Computed values

We ran B3PW91 on Hg5MgSe4Te2 [No. 157] and found that its calculated smallest direct gap is 0.649 eV. We ran r²SCAN on RhRu2 [No. 187] and found that its density of states within about 0.2 eV of the Fermi level is 0.918 states/eV per atom. When Zn3Ca2SrBa6 [No. 35] (+3% equibiaxial strain in (001)) is calculated with r²SCAN (remark: doubtful), the energy relative to the unstrained cell is 7.609 meV/atom. When ZnSrSi2N4 [No. 82] (at the lattice parameters of CaZnSi2N4) is calculated with GW (G0W0 from HSE06), the calculated band gap is 4.04 eV. When AlZnY2 [No. 225] is calculated with LDA, the volume is 21.7 Å³ per atom. When PdCr3N [No. 221] is calculated with MACE-MPA-0 (machine-learned potential), the highest zone-centre vibration of the computed cell is 492.1 cm⁻¹. When KRbSe [No. 62] is calculated with r²SCAN, the mean electron mass is 0.29 electron masses. We ran DD-RSH-CAM on β-cristobalite-type GeO2 [I-42d] (+3% biaxial strain in the (001) plane) and found that its calculated band gap is 8.42 eV. Experiment gives unstrained GeO2 (rutile, P42/mnm) a band gap of 4.68 eV. We ran HSE06 on AuFeSr2P2 [No. 187] (remark: not the ground state; doubtful) and found that its volume is 22.8 Å³ per atom. We ran HSE06 on RuZr2HfN4 [No. 187] and found that its energy of formation is -0.98 eV per atom. When ordered Hf0.5Ti1.5TaN3 [No. 187] is calculated with OFR2, the density of states within about 0.4 eV of the Fermi level is 0.386 states/eV per atom. We ran RPA@r²SCAN on SrCF [C2/m] and found that its energy of formation is -2.20 eV per atom. When coesite (silica) (-1.2% equibiaxial strain in (100)) is calculated with r²SCAN, the longest distance from Si to its first shell of neighbours is 1.620 Å and the strain normal to the (100) plane is 0.616 %. We ran PBEsol on La3Y3Bi3TeSe2 [Cm] and found that its volume is 29.7 Å³ per atom. When GaIn4N5 [I-4m2] (on the lattice of ScIn4N5) is calculated with r²SCAN+rVV10, the calculated band gap is 0.00 eV. In the lab, Ga0.2In0.8N (alloy, P63mc) shows a band gap of 0.98 eV (film, 10 K, photoluminescence). When NbBi2KO6 [No. 12] is calculated with PBE0, the volume is 16.2 Å³ per atom. When CaNi2AgZn2 [P-3m1] is calculated with vdW-DF2, the density of states within about 0.2 eV of the Fermi level is 0.484 states/eV per atom. We ran SCAN+rVV10 on HfY2N3 [No. 12] and found that its density of states within about 0.4 eV of the Fermi level is 0.174 states/eV per atom. We ran r²SCAN on GaCuYCa [No. 216] and found that its volume is 22.3 Å³ per atom. We ran PET-MAD-S 1.6+D3(BJ) (machine-learned potential) on Bi3Al3Cd2ZnTe3 [No. 8] and found that its volume is 32.0 Å³ per atom. We ran PET-OMat-S (machine-learned potential) on VNb3Ta4 [No. 123] and found that its elastic constant C44 is 11.92 GPa, its Poisson's ratio (Hill average) is 0.448, its longitudinal speed of sound in a polycrystal is 4.055 km/s, its transverse speed of sound in a polycrystal is 1.250 km/s and its elastic Debye temperature is 162.7 K. When NiCuW2 [No. 123] is calculated with PET-OMat-S (machine-learned potential), the energy of formation is 0.24 eV per atom. We ran PBEsol on In6PSb5 [No. 21] and found that its volume is 32.9 Å³ per atom. When HPbSeCl [No. 12] is calculated with r²SCAN+rVV10, the shortest distance from Pb to its first shell of neighbours is 2.760 Å and the longest distance from Pb to its first shell of neighbours is 2.905 Å.